According to r2SCAN, Zr₂Fe₃Si₄ (zirconium iron silicide) (space group Cmce) has a total magnetic moment per atom of 0.00 μB/atom.
According to r2SCAN+U, Ca₃Fe₇Si₆O₂₄ (space group P1) has a formation energy from the elements of -2.60 eV per atom.
According to r2SCAN, PtSc₆Se₃S₂ (space group C2/m) has a width of the photon-energy range with hyperbolic dispersion of 0.00 eV and a mean ε2 over 800–2500 nm (interband only, no Drude term) of 27.
According to r2SCAN, YZr₂ intermetallic (space group Cmcm) has an interband contribution to ε2 at 0.5 eV of 67, an interband contribution to ε2 at 0.75 eV of 62, an interband contribution to ε2 at 1 eV of 40, an interband contribution to ε2 at 1.25 eV of 33, an interband contribution to ε2 at 1.5 eV of 35 and an interband contribution to ε2 at 2 eV of 24.
At the r2SCAN level, CaMg₂Pt₂ intermetallic (space group I4/mmm) shows a shear elastic modulus of 27.2 GPa, a Young's modulus E of 73.5 GPa, a Poisson's ratio of 0.35, a ρ of 7.77 g/cm^3, a bulk modulus under hydrostatic loading of 78.6 GPa and an elastic anisotropy (universal index) of 0.31.
According to r2SCAN, Ni2Cu (space group I4/mmm) has a bare conduction-electron plasma energy Ep of 4.87 eV, a minimum principal-axis bare plasma energy ħω_p,min of 4.12 eV, a first (lowest) plasmon energy of 11.01 eV, a plasmonic FOM (−Re ε/Im ε) at 633 nm of 0.75, a solar energy absorption of an opaque layer of 28 % and a visible light transmittance of a 10 nm film of 23 %.
At the r2SCAN level, Y₂ScIr₂ intermetallic (space group P4/mbm) shows a 4d orbital population per Y atom (occupied states) of 2.0, a centroid of the occupied Y 4d PDOS (EF = 0) of -2.53 eV, a 3d orbital population per Sc atom (occupied states) of 1.7, a centroid of the occupied Sc 3d PDOS (EF = 0) of -1.86 eV, a 5d orbital population per Ir atom (occupied states) of 8.2 and a centroid of the occupied Ir 5d PDOS (EF = 0) of -2.58 eV.
At the r2SCAN+U shifted to the HSE06 gap level, Na₂CoCl₂F₂ (space group C2/m) shows an E_onset (direct absorption, α = 1/μm) of 5.76 eV, a calculated absorption edge offset above Eg of 1.06 eV, an E_onset (direct absorption, α = 10/μm) of 5.83 eV, a direct-transition absorption coefficient α(589 nm) of 0.00 per μm and a theoretical maximum power conversion efficiency of a 0.5 μm thick solar cell from direct absorption of 0.0 %.
According to r2SCAN, Zr₅Hg₃ intermetallic (space group P4/mmm) has a mean ε2 over 800–2500 nm (interband only, no Drude term) of 34.
According to r2SCAN, Ba₂Cu₂In intermetallic (space group Cmmm) has a 5p orbital population per Ba atom (occupied states) of 6.0, a centroid of the occupied Ba 5p PDOS (EF = 0) of -13.87 eV, a 3d orbital population per Cu atom (occupied states) of 9.9, a centroid of the occupied Cu 3d PDOS (EF = 0) of -2.82 eV, a 5s orbital population per In atom (occupied states) of 1.7 and a centroid of the occupied In 5s PDOS (EF = 0) of -5.06 eV.
At the r2SCAN level, Mg₄Ga₁₅Al intermetallic (space group P4/mmm) shows an interband contribution to ε2 at 3 eV of 6.6 and an interband contribution to ε2 at 5 eV of 1.6.
According to r2SCAN+rVV10 shifted to the HSE06 gap, FrTbTe2 (space group R-3m) (remark: 4f levels left out) has a calculated absorption edge offset above Eg of 0.80 eV, an E_onset (direct absorption, α = 10/μm) of 2.76 eV, a direct-transition absorption coefficient α(589 nm) of 0.00 per μm and a theoretical maximum power conversion efficiency of a 0.5 μm thick solar cell from direct absorption of 6.3 %.
At the r2SCAN level, NbFeSi (niobium iron silicide) (space group Cmcm) shows a 4d orbital population per Nb atom (occupied states) of 4.4, a centroid of the occupied Nb 4d PDOS (EF = 0) of -2.67 eV, a 3d orbital population per Fe atom (occupied states) of 6.8, a centroid of the occupied Fe 3d PDOS (EF = 0) of -2.89 eV, a 3p orbital population per Si atom (occupied states) of 3.0 and a centroid of the occupied Si 3p PDOS (EF = 0) of -4.07 eV.
At the r2SCAN+U level, Mn4Si5O15 (space group P-1) shows a nearest-neighbour Si–O distance of 1.58 Å and a nearest-neighbour Mn–O distance of 1.82 Å.
At the r2SCAN level, YGG (space group Ia3̄d) shows a dE_g/dP of 38.1 meV/GPa, a calculated slope of Eg versus the natural logarithm of volume of -6.69 eV, a calculated rate of change of the minimum vertical gap with the natural logarithm of volume of -6.69 eV and a bulk modulus under hydrostatic loading of 176 GPa. In the lab, Y3Ga5O12 (Ia-3d) shows a bulk modulus of 175 GPa (garnet, single crystal, from measured elastic constants, Brillouin scattering).
At the r2SCAN level, LaAu2 (space group P6/mmm) shows a bare conduction-electron plasma energy Ep of 4.98 eV, a minimum principal-axis bare plasma energy ħω_p,min of 4.25 eV, a first (lowest) plasmon energy of 2.98 eV, a width Δ(ħω) of the transparency band above the plasmon of 0.00 eV, a plasmonic FOM (−Re ε/Im ε) at 633 nm of 1.1 and a solar energy absorption of an opaque layer of 38 %.
According to r2SCAN, Mg₂Ga₂Sn intermetallic (space group P4/mbm) has a 4s orbital population per Ga atom (occupied states) of 1.4, a centroid of the occupied Ga 4s PDOS (EF = 0) of -6.13 eV, a 4p orbital population per Ga atom (occupied states) of 2.7, a centroid of the occupied Ga 4p PDOS (EF = 0) of -3.27 eV, a 5s orbital population per Sn atom (occupied states) of 1.7 and a centroid of the occupied Sn 5s PDOS (EF = 0) of -6.74 eV.
According to r2SCAN, ScIr2Ga2 (space group P4/mbm) has a perceptual lightness L* of 74, a redness (a*) of 3, a b* of -1 and a CIELAB chroma of 3.
At the r2SCAN+rVV10 level, C₂₂H₁₀F₆ (space group P2₁/c) shows a hull distance of 274 meV per atom, a cohesive energy of 5.51 eV per atom and a ρ of 1.69 g/cm^3.
At the r2SCAN level, AlZr₄N₂S (space group P6̄m2) shows a perceptual lightness L* of 78, a redness (a*) of -2, a b* of 1 and a CIELAB chroma of 2.
At the r2SCAN level, Ca₈Cu₂Zn intermetallic (space group Cm) shows an average volume of calcium atoms by Bader partitioning of 22.4 Å3, an average volume of copper atoms by Bader partitioning of 57.5 Å3 and an average volume of zinc atoms by Bader partitioning of 61.1 Å3.
According to r2SCAN, BaAg₂VS₄ (barium silver vanadium sulfide) (space group I222) has a shear elastic modulus of 15.5 GPa, a Young's modulus E of 41.1 GPa, a Poisson's ratio of 0.33, a ρ of 4.68 g/cm^3, a bulk modulus under hydrostatic loading of 39.0 GPa and an elastic anisotropy (universal index) of 0.40.
According to r2SCAN, SrCaAu₂ intermetallic (space group P4/mmm) has a plasma frequency of 5.94 eV, an rms electron group velocity at EF of 7.30 ×10⁵ m/s, a bulk resistivity × electron mean free path of 11.0 ×10⁻¹⁶ Ω m², an ωp,min of 5.85 eV, a maximum Drude plasma frequency of 6.13 eV and a ρλ along the most favorable axis of 10.9 ×10⁻¹⁶ Ω m².
At the r2SCAN+rVV10 level, C₈H₂₄Cl₆N₂Re (space group Fm3̄m) shows a mean atomic volume of 13.0 Å3/atom. Experimentally, it has a volume of 12.67 Å³/atom (diffraction).
According to r2SCAN, Mg₃PdIn₃ intermetallic (space group P6₃/mmc) has an interband contribution to ε2 at 0.5 eV of 119, an interband contribution to ε2 at 0.75 eV of 83, an interband contribution to ε2 at 1 eV of 59, an interband contribution to ε2 at 1.25 eV of 49, an interband contribution to ε2 at 1.5 eV of 32 and an interband contribution to ε2 at 2 eV of 24.
At the r2SCAN level, Ba₂Au₅Ga₃ intermetallic (space group P4̄m2) shows a width of the photon-energy range with hyperbolic dispersion of 0.00 eV and a mean ε2 over 800–2500 nm (interband only, no Drude term) of 38.
According to r2SCAN, ScZrNS (space group R3m) has a nearest-neighbour Zr–N distance of 2.26 Å, a nearest-neighbour Sc–N distance of 2.30 Å and a nearest-neighbour Zr–S distance of 2.65 Å.
According to r2SCAN, LaAg3Au (space group P21/m) has a plasma frequency of 3.94 eV, an rms electron group velocity at EF of 4.78 ×10⁵ m/s, a bulk resistivity × electron mean free path of 16.8 ×10⁻¹⁶ Ω m², an ωp,min of 3.36 eV, a maximum Drude plasma frequency of 4.56 eV and a ρλ along the most favorable axis of 13.7 ×10⁻¹⁶ Ω m².
At the r2SCAN+U level, Ag2Ni2PtO6 (space group C2/m) shows a nearest-neighbour Ni–O distance of 1.98 Å, a nearest-neighbour Pt–O distance of 2.01 Å and a nearest-neighbour Ag–O distance of 2.25 Å.
At the r2SCAN level, La₂MgPd₄Sn₃ intermetallic (space group P4̄m2) shows an average volume of lanthanum atoms by Bader partitioning of 23.8 Å3, an average volume of magnesium atoms by Bader partitioning of 7.1 Å3, an average volume of palladium atoms by Bader partitioning of 25.0 Å3 and an average volume of tin atoms by Bader partitioning of 23.4 Å3.
At the r2SCAN+U level, Ag₂Ni₂SbO₆ (space group C2/m) shows a nearest-neighbour Sb–O distance of 1.97 Å, a nearest-neighbour Ni–O distance of 2.00 Å and a nearest-neighbour Ag–O distance of 2.06 Å.
At the r2SCAN+rVV10 level, C₇H₆ClNO₅ (space group P1̄) shows a nearest-neighbour H–O distance of 0.97 Å, a nearest-neighbour C–H distance of 1.08 Å, a nearest-neighbour C–O distance of 1.22 Å, a nearest-neighbour O–N distance of 1.22 Å, a closest C–C contact distance of 1.38 Å and a nearest-neighbour C–Cl distance of 1.73 Å.